Compound; Symmetry; measured; Functional; Remark; Result
InAl7N8; Cm; -; HSE06; -; "electronic permittivity 4.40; refractive index 2.10; birefringence 0.042; reflectance below the gap 0.125; electronic polarisability 22.3 Å³ per formula unit"
CuScS2; C2/m; -; r2SCAN; -; "electronic permittivity 9.05; ionic permittivity 7.98; refractive index 3.01; birefringence 0.121; reflectance below the gap 0.251; electronic polarisability 12.6 Å³ per formula unit"
Sr2CuO2F; R-3m; -; HSE06; -; "electronic permittivity 3.10; refractive index 1.76; birefringence 0.118; reflectance below the gap 0.076; electronic polarisability 10.8 Å³ per formula unit"
MgPd3O6; Cmmm; -; HSE06; -; "electronic permittivity 9.06; refractive index 3.01; birefringence 0.447; reflectance below the gap 0.251; electronic polarisability 19.1 Å³ per formula unit"
InPS4; I-4; refractive index 2.4159 (at 643.8 nm, along c); HSE06; -; "electronic permittivity 4.87; refractive index 2.21; birefringence 0.044; reflectance below the gap 0.142; electronic polarisability 20.2 Å³ per formula unit"
tetragonal ADA (ADA); -; refractive index 1.5754 (at 300 nm, along c); HSE06; -; "electronic permittivity 2.40; refractive index 1.55; birefringence 0.084; reflectance below the gap 0.046; electronic polarisability 8.51 Å³ per formula unit"
manganese silicon telluride; P-31c; -; HSE06; -; "electronic permittivity 9.53; refractive index 3.09; birefringence 0.323; reflectance below the gap 0.261; electronic polarisability 53.1 Å³ per formula unit"
BaSr4Ti5O15; P4/mmm; -; r2SCAN; has imaginary modes; "electronic permittivity 5.72; refractive index 2.39; birefringence 0.001; reflectance below the gap 0.168; electronic polarisability 44.1 Å³ per formula unit; highest polar longitudinal frequency 779 cm-1"
olivine-type LiScSiO4; -; -; r2SCAN; -; "electronic permittivity 3.23; ionic permittivity 7.85; refractive index 1.80; birefringence 0.051; reflectance below the gap 0.081; electronic polarisability 7.61 Å³ per formula unit"
rhombohedral silver bismuth selenide; -; -; r2SCAN; -; "electronic permittivity 18.7; ionic permittivity 64.9; refractive index 4.32; birefringence 0.490; reflectance below the gap 0.390; electronic polarisability 20.3 Å³ per formula unit"
aluminium niobate; C2/m; -; HSE06; -; "electronic permittivity 3.75; refractive index 1.94; birefringence 0.043; reflectance below the gap 0.102; electronic polarisability 8.06 Å³ per formula unit"
BiGaTeO6; P312; -; r2SCAN; -; "electronic permittivity 4.66; ionic permittivity 19.5; refractive index 2.16; birefringence 0.014; reflectance below the gap 0.135; electronic polarisability 15.2 Å³ per formula unit"
rubidium calcium fluoride; Pm-3m; -; HSE06; -; "electronic permittivity 2.02; refractive index 1.42; birefringence 0.000; reflectance below the gap 0.030; electronic polarisability 5.34 Å³ per formula unit"
LaYTeO6; P-31c; -; HSE06; -; "electronic permittivity 3.47; refractive index 1.86; birefringence 0.091; reflectance below the gap 0.091; electronic polarisability 14.5 Å³ per formula unit"
BaAg2SiTeSe3; P1; -; HSE06; -; "electronic permittivity 6.69; refractive index 2.59; birefringence 0.224; reflectance below the gap 0.196; electronic polarisability 33.9 Å³ per formula unit"
Zn7P10; Fdd2; -; r2SCAN; -; "electronic permittivity 12.0; ionic permittivity 6.68; refractive index 3.47; birefringence 0.180; reflectance below the gap 0.305; electronic polarisability 57.4 Å³ per formula unit"
BiMgIrO6; P-31c; -; HSE06; -; "electronic permittivity 23.3; refractive index 4.83; birefringence 3.478; reflectance below the gap 0.432; electronic polarisability 22.7 Å³ per formula unit"
Ca4As2S; I-42d; -; HSE06; -; "electronic permittivity 6.98; refractive index 2.64; birefringence 0.029; reflectance below the gap 0.203; electronic polarisability 27.3 Å³ per formula unit"
LaGaSe2; Pm; -; r²SCAN and r²SCAN+rVV10; -; "electronic permittivity 11.7; ionic permittivity 9.25; refractive index 3.42; birefringence 0.417; reflectance below the gap 0.300; electronic polarisability 18.3 Å³ per formula unit"
magnesium indium selenide; R-3m; -; r²SCAN and r²SCAN+rVV10; -; "electronic permittivity 6.34; ionic permittivity 3.99; refractive index 2.52; birefringence 0.044; reflectance below the gap 0.186; electronic polarisability 29.0 Å³ per formula unit"
germanium monosulfide; P2_1/m; GeS (Pnma): electronic permittivity 14.8 (along c), refractive index 3.267 (at 589 nm); HSE06; -; "electronic permittivity 12.1; refractive index 3.48; birefringence 1.368; reflectance below the gap 0.307; electronic polarisability 8.11 Å³ per formula unit"
monoclinic fergusonite lutetium niobate; -; -; HSE06; -; "electronic permittivity 4.35; refractive index 2.09; birefringence 0.108; reflectance below the gap 0.124; electronic polarisability 8.96 Å³ per formula unit"
MnVO3-I; -; -; r²SCAN+U and HSE06; -; "electronic permittivity 5.80; ionic permittivity 13.8; refractive index 2.41; birefringence 0.368; reflectance below the gap 0.171; electronic polarisability 7.79 Å³ per formula unit"
iridium trifluoride; R-3c; -; r2SCAN; -; "electronic permittivity 4.73; ionic permittivity 1.10; refractive index 2.18; birefringence 0.093; reflectance below the gap 0.137; electronic polarisability 6.40 Å³ per formula unit"